Calculated properties

Crystal & Symmetry & System & Functional & Remark & Result & experimental value \\
\hline
O$_4$VW & Cmmm & spins alternating (010) planes & r²SCAN & doubtful: it includes the strain energy of another functional's geometry & energy relative to the ferromagnetically initialized configuration 62.78 meV per V atom & - \\
cubic BiRb$_3$ & - & -0.8% uniaxial strain along [110] & PET-OMAD-S (machine-learned potential) & - & atomic volume 44.4 Å3/atom & - \\
AlGa$_2$N$_3$ & Cmc2$_1$ & +3.6% uniaxial strain along [010] & HSE06@PBE & - & calculated smallest valence-to-conduction band gap at the same k-point 3.770 eV & AlGa2N3 (alloy, P63mc): band gap = 4.09 eV (film, photoluminescence peak) \\
CGeSn$_2$ & Pmn2$_1$ & - & PBE & - & mean density of states in a window of roughly ±0.2 eV centred on E$_F$ 0.089 states/eV per atom & - \\
cubic perovskite AlLaO$_3$ & - & - & PBEsol & - & effective mass of electrons 0.54 m_e & - \\
O$_6$Pb$_2$ScTa & Amm2 & -0.5% uniaxial strain along [001] & PBEsol & - & maximum distance from Ta to its first-shell neighbors 1.960 Å; avg. transverse strain ε$_T$ 0.111 % & - \\
Cr$_3$N$_4$Zr & Cmmm & - & CHGNet 0.3.0 (machine-learned potential) & - & atomic volume 9.7 Å3/atom & - \\
AlCu & P4/mmm & - & PBE & - & atomic volume 13.5 Å3/atom & AlCu (C2/m): volume = 14.03 Å³/atom (diffraction) \\
Sr2ZnMoO6 & Fm-3m & +1.5% biaxial strain in the (110) plane & PBE0@PBE & - & calculated VBM–CBM gap 4.70 eV & unstrained Sr2ZnMoO6 (I4/m): band gap = 2.7 eV (powder, diffuse reflectance) \\
AlN$_2$Sc & P3m1 & at 5 GPa & PBEsol & doubtful & effective mass of electrons 0.77 m_e & - \\
NiO$_3$Zn$_2$ & P$\bar{3}$m1 & -1% biaxial strain in the (0001) plane & PBE & - & unit cell dimension a 3.009 Å; lattice parameter c 7.475 Å; calculated density 6.727 g/cm3; mean nearest-neighbour (NN) spacing 2.132 Å; shortest Zn nearest-neighbour distance 2.146 Å; maximum distance from Zn to its first-shell neighbors 2.150 Å & - \\
Mo$_2$STe$_3$ & Imm2 & - & HSE06 & - & calculated smallest valence-to-conduction band gap at the same k-point 0.983 eV & - \\
rock-salt ZnO & Fm-3m & -3% biaxial strain in the (110) plane, other dimensions held & GW (G₀W₀@PBE) & - & calculated VBM–CBM gap 2.21 eV & unstrained ZnO (P63mc): band gap = 3.2 eV (bulk) \\
CdO$_8$Sc$_4$Zn & F$\bar{4}$3m & - & RPBE & doubtful & harmonic mean of the directional hole effective masses 0.992 m_e & - \\
2H-molybdenum(IV) telluride & - & - & rVV10 & without LO-TO splitting & ω$_{max}$(Γ) 271 cm-1 & highest zone-centre phonon = 290 cm⁻¹ (micro-Raman) \\
B1 lanthanum monophosphide & - & - & PBEsol & without LO-TO splitting & ω$_{max}$(Γ) 169 cm-1 & - \\
LiSe$_6$Ti$_3$ & P$\bar{3}$m1 & - & LDA & - & mean density of states in a window of roughly ±0.2 eV centred on E$_F$ 0.431 states/eV per atom & - \\
Ge$_3$Sn & P$\bar{3}$m1 & +1.6% biaxial strain in the (0001) plane & GFN1-xTB (tight binding) & without LO-TO splitting & ω$_{max}$(Γ) 232 cm-1 & - \\
Co$_4$CrTi & F$\bar{4}$3m & -1.5% biaxial strain in the (001) plane & MACE-MPA-0 (machine-learned potential) & - & elastic strain energy 4.518 meV atom⁻¹; mean in-plane stress (negative in compression) -4.008 GPa & - \\
KAs4O6I & P6/mmm & - & LDA & doubtful: it includes the strain energy of another functional's geometry & enthalpy of formation -1.37 eV/atom & - \\
zirconium(III) nitride & P6$_3$/mmc & started as P-3m1 & SCAN & doubtful & mean Fermi speed 4.752 10⁵ m/s & - \\
red copper oxide & Pn$\bar{3}$m & - & HSE03 & - & calculated VBM–CBM gap 1.94 eV & band gap = 2.2 eV (cuprite) \\
Au$_2$InLi$_4$Sn & R3m & - & r²SCAN & - & mean density of states in a window of roughly ±0.2 eV centred on E$_F$ 0.271 states/eV per atom & - \\
AsCuLi$_2$ & Fm$\bar{3}$m & - & SevenNet-0 (machine-learned potential) & - & atomic volume 13.8 Å3/atom & - \\
CGe$_4$HfSi$_4$ & R3m & at 7.5 GPa & PBEsol & - & calculated VBM–CBM gap 0.00 eV & - \\
HfNbO4 & No. 141 & under biaxial strain of +0.75% in the (100) plane & PBE & doubtful: the average over energy may be far from the value at the Fermi level itself, and can even change the other way & mean density of states in a window of roughly ±0.4 eV centred on E$_F$ 0.623 states/eV per atom & - \\
double perovskite MgO$_6$Pb$_2$Te & Fm$\bar{3}$m & -0.5% biaxial strain in the (001) plane & CHGNet 0.3.0 (machine-learned potential) & - & elastic strain energy 0.365 meV atom⁻¹; mean in-plane stress (negative in compression) -0.910 GPa & - \\
Ge2STe & Cm & - & PBE & doubtful & harmonic mean of the directional hole effective masses 0.084 m_e & - \\
Bi$_2$GeTe$_4$ & - & sheet, +1.6% uniaxial strain in its plane, at right angles to a shortest lattice vector, other dimensions held & PBE & - & elastic strain energy 1.310 meV atom⁻¹; σ$_{2D}$ (uniaxial, tensile positive) 1.260 N/m; harmonic mean of the directional hole effective masses 0.656 m_e & - \\
magnesium chromite & Cmc2$_1$ & -0.5% uniaxial strain along [001] & PBE & doubtful & harmonic mean of the directional hole effective masses 8.598 m_e & - \\
Nb$_5$P$_6$ & P6$_3$/mcm & -1.5% biaxial strain in the (0001) plane & PBEsol & - & strain perpendicular to the (0001) plane 1.312 % & - \\
Ga2AlBSb4 & Cm & - & r²SCAN & - & atomic volume 26.1 Å3/atom & - \\